{"compound": "cubic perovskite lead metastannate", "method": "LAK", "polycrystalline Poisson's ratio ν (Hill average)": 0.268, "longitudinal wave speed c_L in a polycrystal [km/s]": 5.673, "aggregate shear-wave velocity V_S [km/s]": 3.194, "Debye temperature derived from elastic moduli [K]": 441.4}
{"compound": "cubic diamond (carbon)", "method": "GGA-PBE", "polycrystalline Poisson's ratio ν (Hill average)": 0.067, "H_V (empirical estimate) [GPa]": 78.98, "longitudinal wave speed c_L in a polycrystal [km/s]": 17.98, "aggregate shear-wave velocity V_S [km/s]": 12.25, "Debye temperature derived from elastic moduli [K]": 2223, "expt.": "Poisson's ratio 0.07 (diamond, 298 K), Vickers hardness 10000 kgf/mm², or 98.067 GPa (diamond), longitudinal speed of sound 18000 m/s (diamond, average value), transverse speed of sound 12.8 km/s (diamond), Debye temperature 2230 K (diamond)"}
{"compound": "SnSi₇", "space_group": "P4̄3m, #215", "method": "r²SCAN", "polycrystalline Poisson's ratio ν (Hill average)": 0.219, "H_V (empirical estimate) [GPa]": 9.088, "longitudinal wave speed c_L in a polycrystal [km/s]": 7.448, "aggregate shear-wave velocity V_S [km/s]": 4.466, "Debye temperature derived from elastic moduli [K]": 527.5}
{"compound": "zinc-blende gallium(III) phosphide", "space_group": "F4̄3m, #216", "method": "GGA-PBEsol", "polycrystalline Poisson's ratio ν (Hill average)": 0.241, "H_V (empirical estimate) [GPa]": 8.086, "longitudinal wave speed c_L in a polycrystal [km/s]": 6.137, "aggregate shear-wave velocity V_S [km/s]": 3.586, "Debye temperature derived from elastic moduli [K]": 435.6, "expt.": "Poisson's ratio 0.305 (298 K), nanoindentation hardness 11 GPa (Berkovich tip), longitudinal speed of sound 6.3 km/s, transverse speed of sound 3.75 km/s, Debye temperature 450 K (zincblende)"}